Calculated properties

| formula | space group | system | lab value | theory | result |
|---|---|---|---|---|---|
| Li3AlS3 | C2 | wavelength: 2090 | - | at 2090 nm, r2SCAN carried to HSE06's gap by Miller's rule | maximum phase-matched effective nonlinear coefficient at 2090 nm 0.36 pm/V; phase-matched second-harmonic figure of merit d_eff²/n³ at a fundamental wavelength of 2090 nm 0.02 pm²/V²; powder SHG coefficient at 2090 nm 0.29 pm/V; largest second-harmonic d coefficient for all-parallel polarisations at a fundamental wavelength of 2090 nm 0.47 pm/V |
| 3R-WS₂ | - | - | - | r2SCAN+D4 | E_exf 20.1 meV Å⁻²; monolayer ionization potential 5.93 eV; areal magnetization of an isolated monolayer 0 μB per nm²; theoretical ΔE (lowest direct gap − fundamental gap, free-standing 1L) 0.00 eV; theoretical band gap shift of the free-standing single layer relative to the bulk 0.75 eV |
| Tl3Fe2Cl9 | P-3m1 | - | - | r2SCAN+U+rVV10 | theoretical minimum direct energy gap 2.15 eV |
| manganese bromide (MnBr) | C2/m | - | - | r2SCAN+U | magnetization M 0.00 μ_B/atom |
| Ba2HfS4 | I4/mmm | - | - | DFT-HSE06 | theoretical minimum direct energy gap 1.83 eV |
| thallium lead cadmium telluride (Tl₂PbCdTe₄) | I222 | - | - | r2SCAN+rVV10 | mass per unit volume 8.26 g cm⁻³; E_hull (compound itself excluded from the hull) 74 meV atom⁻¹; atomisation energy per atom 2.71 eV per atom |
| paramelaconite (Cu₄O₃) | - | - | density 6.04 g/cm³ (paramelaconite, tetragonal) | DFT-r2SCAN | mass per unit volume 6.06 g cm⁻³; E_hull (compound itself excluded from the hull) 4 meV atom⁻¹; atomisation energy per atom 4.09 eV per atom |
| SiO2 | P-4m2 | - | SiO2 (quartz, P3121): band gap 9.3 eV (single crystal, 298 K, indirect) | DFT-HSE06 | theoretical electronic band gap 7.33 eV |
| Si₂ON₂ | I4/m | - | Si2ON2 (sinoite, Cmc21): density 2.84 g/cm³ | DFT-r2SCAN | mass per unit volume 2.57 g cm⁻³; E_hull (compound itself excluded from the hull) 51 meV atom⁻¹; atomisation energy per atom 6.13 eV per atom |
| europium nickel indium arsenide (EuNi₅InAs₂) | P4/mmm | - | - | DFT-PBE | mean atomic volume 15.5 Å³ per atom |
| Ba2SrSi3O9 | P-1 | - | - | DFT-r2SCAN | mass per unit volume 4.29 g cm⁻³; E_hull (compound itself excluded from the hull) 11 meV atom⁻¹; atomisation energy per atom 6.27 eV per atom |
| Tl2Ba2CaCu2O8 | I4/mmm | - | density 7.46 g/cm³ (2212, theoretical density of ideal crystal) | DFT-r2SCAN | mass per unit volume 7.33 g cm⁻³; E_hull (compound itself excluded from the hull) 1 meV atom⁻¹; atomisation energy per atom 4.43 eV per atom; DOS(E_F) 0.09 per eV per atom |
| CdGeO3 | C222 | - | CdGeO3 (C2/c): volume 13.41 Å³/atom (diffraction) | DFT-r2SCAN | mean atomic volume 16.0 Å³ per atom |
| K2NiF4-type Rb₂MnF₄ | - | - | - | DFT-HSE06 | theoretical electronic band gap 4.95 eV |
| cesium gold chloride (CsAuCl₃) | P4₂/n | - | - | r2SCAN+rVV10 | mass per unit volume 4.24 g cm⁻³; E_hull (compound itself excluded from the hull) 73 meV atom⁻¹; atomisation energy per atom 2.95 eV per atom |
| A15 Zr3Au | Pm-3n | - | - | DFT-PBE | bulk modulus K 119 GPa |
| Cd₃PCl₃ | P3̄m1 | - | - | DFT-PBE | magnetization M 0.00 μ_B/atom |
| lanthanum iridium iodide (LaIrI) | P3̄m1 | - | - | r2SCAN+rVV10 | magnetization M 0.00 μ_B/atom |
| CaPbMnO4 | Aea2 | - | - | DFT-r2SCAN | mean atomic volume 12.4 Å³ per atom |
| lithium calcium ruthenium oxide (LiCa₃RuO₆) | R3̄c | - | - | DFT-r2SCAN | magnetisation μ_0M computed with the r²SCAN functional 0.00 T |
| Pb₂FeCl₂F₄ | I4/mmm | - | - | DFT-r2SCAN | mass per unit volume 6.18 g cm⁻³; atomisation energy per atom 3.88 eV per atom; DOS(E_F) 0.248 per eV per atom |
| lithium bismuth iron oxide (Li₂BiFe₃O₈) | P4₃32 | - | - | r2SCAN+U | mean atomic volume 11.4 Å³ per atom |
| SrAlSiN₃ | P2₁ | - | - | DFT-r2SCAN | magnetization M 0.00 μ_B/atom |
| Th₂O₃I₂ | P3̄m1 | - | - | r2SCAN+rVV10 | mass per unit volume 7.75 g cm⁻³; E_hull (compound itself excluded from the hull) 113 meV atom⁻¹; atomisation energy per atom 6.59 eV per atom |